Simulation summary

Formula; Space group; Case; Functional; Volume per atom [Å³/atom]; measured
Pd; Fm-3m; pressurized to 15 GPa; PET-MAD-S 1.6 (machine-learned potential); 13.9; Pd (Fm-3m) at ambient pressure: volume = 14.75 Å³/atom (diffraction)
rhombohedral LaAlO3; R-3c; at 2 GPa; GGA-PBEsol; 10.7; LaAlO3 (R-3c) at ambient pressure: volume = 10.85 Å³/atom (diffraction)
CaPb3Se4; Pm-3m; -; GGA-PBE; 29.2; -
SrGaGeH; P3m1; -; GGA-PBEsol; 18.5; -
LaBi2O4Cl; P4/mmm; -; revTPSS; 17.7; -
HfTaCN; P3m1; -; PET-OMat-S (machine-learned potential); 11.5; -
InAl2P2As; I-4m2; +3% biaxial strain in the (001) plane; GGA-PBEsol; 23.4; -
FeSeS; P2/m; 1/1 superlattice; PET-OMat-S (machine-learned potential); 15.2; -
AlB2-type ZrB2; -; (10-10) biaxial strain, ε = +1%; r²SCAN; 10.5; unstrained ZrB2 (P6/mmm): volume = 10.18 Å³/atom (diffraction)
TaTiAl6; Cmmm; -; LDA; 15.2; -
hcp Cd; -; -; GGA-PBE; 22.1; volume = 21.59 Å³/atom (diffraction)
AuIn2; Fm-3m; -; r²SCAN; 23.6; volume = 22.91 Å³/atom (diffraction)
MgSe; Cmc21; -; PBE+D3; 26.5; -
NaZnN; F-43m; -; MACE-MPA-0 (machine-learned potential); 12.9; -
ScAg2Al; Fm-3m; -; LDA; 16.7; volume = 17.68 Å³/atom (diffraction)
Ga2ScInN4; P4mm; -; r²SCAN; 10.9; -